DFT results

monoclinic ordered NbW0.5Mo0.5O4 (No. 12) ((100) biaxial strain, ε∥ = +2.4%, ε⊥ = 0) was studied in RPBE, where its mean density of states in a window of roughly ±0.4 eV centred on EF equals 0.451 states/eV per atom, its degree of spin polarisation around EF equals -7.29 % and its largest atomic spin magnetic moment equals 1.184 Bohr magnetons.

trigonal Ba2SrNb3O9 (No. 164) was studied in PBE, where its mean density of states in a window of roughly ±0.4 eV centred on EF equals 0.256 states/eV per atom.

Within PBE, monoclinic RuPdIr2Si8 (No. 10) (under 2.5 GPa pressure) is found to have a mean density of states in a window of roughly ±0.4 eV centred on EF of 0.353 states/eV per atom.

Within RPBE, Si2CGe (P3m1) (+3% biaxial strain in the (0001) plane, other dimensions held) is found to have a mean density of states in a window of roughly ±0.4 eV centred on EF of 0.150 states/eV per atom.

tetragonal Hf3NbO8 (No. 115) was studied in r²SCAN (remark: doubtful), where its mean density of states in a window of roughly ±0.4 eV centred on EF equals 0.259 states/eV per atom.

Within MS2, ReAl6 (Cmcm) is found to have a mean density of states in a window of roughly ±0.4 eV centred on EF of 0.216 states/eV per atom.

Within WC, PbSi5C3Ge3 (P3m1) is found to have a mean density of states in a window of roughly ±0.4 eV centred on EF of 0.117 states/eV per atom.

Within PBEsol, As2TaNb3Ge4Sb2 (I4mm) is found to have a mean density of states in a window of roughly ±0.4 eV centred on EF of 0.275 states/eV per atom.

orthorhombic ordered Sn0.5Si0.25Ge0.25Te2 (No. 47) was studied in LAK, where its mean density of states in a window of roughly ±0.4 eV centred on EF equals 0.641 states/eV per atom.

orthorhombic Fe3Co4Ni5 (No. 25) (+5.4% shear deformation between [001] and [010]) was studied in PBEsol, where its mean density of states in a window of roughly ±0.4 eV centred on EF equals 0.895 states/eV per atom, its degree of spin polarisation around EF equals -45.16 %, its largest atomic spin magnetic moment equals 2.731 Bohr magnetons, its strain energy Es equals 14.53 meV/atom and its shear stress equals 8.288 GPa.

Within PBEsol, hexagonal HfMn6Sn6 (No. 191) (+1.5% uniaxial deformation along [0001], cell otherwise fixed) is found to have a mean density of states in a window of roughly ±0.4 eV centred on EF of 0.553 states/eV per atom, a degree of spin polarisation around EF of -3.02 %, a largest atomic spin magnetic moment of 2.292 Bohr magnetons, a strain energy Es of 2.845 meV/atom and a tension-positive uniaxial stress of 3.861 GPa. Measurements on unstrained HfMn6Sn6 (P6/mmm) find an ordered moment of 2.18 μB (powder, for Mn, 2 K, neutron diffraction).

tetragonal Hf2NbSiO8 (No. 115) (under 1.5 GPa pressure) was studied in PBE (remark: doubtful), where its mean density of states in a window of roughly ±0.4 eV centred on EF equals 0.223 states/eV per atom.

monoclinic Ti6CN5 (No. 12) ((100)-plane biaxial strain: +1.5%) was studied in r²SCAN, where its mean density of states in a window of roughly ±0.4 eV centred on EF equals 0.359 states/eV per atom, its strain energy Es equals 7.616 meV/atom and its average of the two in-plane principal stresses (tension taken as positive) equals 8.589 GPa.

cubic K3W4O12 (No. 229) was studied in LDA, where its mean density of states in a window of roughly ±0.4 eV centred on EF equals 0.171 states/eV per atom.

trigonal Nb3CN2 (No. 164) was studied in PBEsol, where its mean density of states in a window of roughly ±0.4 eV centred on EF equals 0.429 states/eV per atom.

hexagonal ordered Ta0.5Nb0.5N (No. 174) was studied in LDA, where its mean density of states in a window of roughly ±0.4 eV centred on EF equals 0.139 states/eV per atom.

orthorhombic TaW2ReSe8 (No. 25) was studied in PBE, where its mean density of states in a window of roughly ±0.4 eV centred on EF equals 0.366 states/eV per atom.

trigonal TaMo3S4Se4 (No. 156) ((0001) biaxial strain, ε∥ = +2%, ε⊥ = 0) was studied in rev-vdW-DF2, where its mean density of states in a window of roughly ±0.4 eV centred on EF equals 0.215 states/eV per atom, its strain energy Es equals 10.77 meV/atom and its average of the two in-plane principal stresses (tension taken as positive) equals 4.467 GPa.

Within BLYP, orthorhombic Ba2LaAu3O7 (No. 47) is found to have a mean density of states in a window of roughly ±0.4 eV centred on EF of 0.203 states/eV per atom.

Within PBE, InVSe4 (P21/c) (spins ferromagnetic) is found to have a mean density of states in a window of roughly ±0.4 eV centred on EF of 0.508 states/eV per atom, a degree of spin polarisation around EF of 12.60 % and a largest atomic spin magnetic moment of 1.506 Bohr magnetons.

Within PBEsol, hexagonal TaV4WC6 (No. 174) ((0001)-plane biaxial strain: +0.8%) is found to have a mean density of states in a window of roughly ±0.4 eV centred on EF of 0.851 states/eV per atom, a strain energy Es of 2.201 meV/atom and an average of the two in-plane principal stresses (tension taken as positive) of 4.849 GPa.

Within revTPSS, cementite-type Pd3P (+1.6% uniaxial deformation along [010], cell otherwise fixed) is found to have a mean density of states in a window of roughly ±0.4 eV centred on EF of 0.388 states/eV per atom.

Within WC, orthorhombic Pb3HfNb2O9 (No. 65) ((100) biaxial strain, ε∥ = +2%, ε⊥ = 0) is found to have a mean density of states in a window of roughly ±0.4 eV centred on EF of 0.322 states/eV per atom, a strain energy Es of 13.35 meV/atom and an average of the two in-plane principal stresses (tension taken as positive) of 7.509 GPa.

Within PBEsol, orthorhombic Hf2TiWSi8 (No. 21) (+3.38% shear deformation between [001] and [100]) is found to have a mean density of states in a window of roughly ±0.4 eV centred on EF of 0.305 states/eV per atom.

hexagonal LiCo6N4 (No. 187) was studied in WC, where its mean density of states in a window of roughly ±0.4 eV centred on EF equals 0.870 states/eV per atom, its degree of spin polarisation around EF equals 0.98 % and its largest atomic spin magnetic moment equals 0.686 Bohr magnetons.

orthorhombic TiMoN (No. 74) was studied in optB86b-vdW, where its mean density of states in a window of roughly ±0.4 eV centred on EF equals 0.581 states/eV per atom.

Within optB88-vdW, ZrTi4Nb3N8 (R3m) (at 20 GPa) is found to have a mean density of states in a window of roughly ±0.4 eV centred on EF of 0.390 states/eV per atom.

Within PBEsol, trigonal W2CrO9 (No. 164) (cell parameters taken from W2MoO9) is found to have a mean density of states in a window of roughly ±0.4 eV centred on EF of 0.434 states/eV per atom.

monoclinic W2NbMoGe2Si6 (No. 6) ((001) biaxial strain, ε∥ = +2%, ε⊥ = 0) was studied in r2SCAN+rVV10, where its mean density of states in a window of roughly ±0.4 eV centred on EF equals 0.224 states/eV per atom.

orthorhombic W3C (No. 62) was studied in WC, where its mean density of states in a window of roughly ±0.4 eV centred on EF equals 0.447 states/eV per atom.

m-Ni4B3 was studied in PBE, where its mean density of states in a window of roughly ±0.4 eV centred on EF equals 0.412 states/eV per atom.

Within RPBE, monoclinic In6Al2N7As (No. 8) is found to have a mean density of states in a window of roughly ±0.4 eV centred on EF of 0.058 states/eV per atom.